Calculated properties

ScInSi2O7 (space group C2), at 6 GPa by HSE06 → calculated lowest direct band-gap energy E$_{dir}$ 5.678 eV
orthorhombic Pd$_4$AuCuSn$_2$ (space group Amm2, #38) by PBEsol → volume 16 Å³/atom
HfSSe, atomically thin sheet, +1.6% uniaxial strain along a shortest lattice vector, other dimensions held by LDA (remark: without LO-TO splitting) → maximum zone-center phonon frequency (no LO-TO splitting) 310 1/cm
monoclinic ordered In$_{0.75}$Ga$_{0.25}$P (space group Cm, #8) by PBE → reciprocal of the direction-averaged inverse hole effective mass 0.141 m0
orthorhombic Hg$_2$SnS$_2$Te (space group Imm2, #44) by PBEsol → volume 24 Å³/atom
orthorhombic EuLuCuS$_3$ (space group Cmcm, #63) by PBE+U → net magnetic moment μ 1.2 μB per atom
beta-gallium(II) sulfide, started as P63/mmc by GW (G0W0 from PBE) → calculated lowest direct band-gap energy E$_{dir}$ 2.930 eV; vs experiment: smallest direct gap 2.92 eV (modulated reflectance at room temperature)
tetragonal YSiGeNbO$_8$ (space group I-4m2, #119) by PBE → calculated bandgap 3.0 eV
cubic GeNiSi (space group F-43m, #216), +2% biaxial strain in the (001) plane by RPBE → calculated bandgap 0.0 eV
ScAsSe$_2$Te, atomically thin sheet by PBE (remark: doubtful) → EA 5.2 eV
cubic MnPb (space group Pm-3m, #221) by PBEsol (remark: without LO-TO splitting) → maximum zone-center phonon frequency (no LO-TO splitting) 124 1/cm
cubic Sc$_3$TiN$_4$ (space group Pm-3m, #221), +2% uniaxial strain along [111] by PBEsol → calculated bandgap 0.0 eV
rhombohedral Ge$_5$Si$_9$ (space group R3m, #160), -1% biaxial strain in the (10-10) plane by Tersoff (force field) → volume 21 Å³/atom
HfPtSe$_2$Te$_2$, atomically thin sheet by PBEsol (remark: doubtful) → electron work function 5.0 eV
monoclinic ordered In$_{0.25}$Ga$_{0.75}$N (space group Cm, #8), -1.5% biaxial strain in the (100) plane by PBE → volume 13 Å³/atom
RuCuAg (space group I4mm), +0.5% biaxial strain in the (110) plane by PBEsol → calculated bandgap 0.0 eV
orthorhombic ordered Mg$_{0.5}$Cd$_{0.5}$S$_{0.75}$Se$_{0.25}$ (space group Cmmm, #65), +2% biaxial strain in the (010) plane, other dimensions held by PET-OMAD-S (machine-learned potential) → strain energy E$_s$ 7.951 meV per atom, average in-plane stress (tensile positive) 3.119 GPa
monoclinic ordered Hf$_{0.25}$Zr$_{0.5}$Ti$_{0.25}$O$_2$ (space group P2, #3), +1.5% shear strain between [010] and [001] by r2SCAN → strain energy E$_s$ 0.455 meV per atom, shear stress component 0.717 GPa
Ba3CaH8 (space group Pm-3m) by PBE (remark: doubtful) → lowest optical-branch frequency at the BZ center (negative for an imaginary mode) -130.0 1/cm, mean clamped-ion dielectric constant 3.837, long-wavelength index of refraction (isotropic average) 1.959
tetragonal RhNi$_2$Cu$_2$ (space group I4/mmm, #139) by PET-OMat-S (machine-learned potential) → lowest optical-branch frequency at the BZ center (negative for an imaginary mode) 99.67 1/cm
tetragonal CuAgAl$_2$Se$_4$ (space group I-4, #82), +1% biaxial strain in the (001) plane by PBEsol → m$_e$* 0.11 m0
rhombohedral BaSnHfZrO$_6$ (space group R3m, #160) by PBE → ρ 6.868 g/cm³, mean nearest-neighbour distance 2.169 Å, lattice constant a 5.946 Å, c lattice constant 14.73 Å, average of the 3 shortest interatomic distances from the Ba site 2.836 Å
PtS2 (space group P-3m1), +2% biaxial strain in the (0001) plane by PBE+D3(BJ) → volume 17 Å³/atom; vs experiment: unstrained PtS2 (P-3m1): volume 18.26 Å³/atom (diffraction)
hexagonal ordered WS$_{0.5}$Se$_{1.5}$ (space group P-6m2, #187) by GFN1-xTB (tight binding) → lowest optical-branch frequency at the BZ center (negative for an imaginary mode) 15.71 1/cm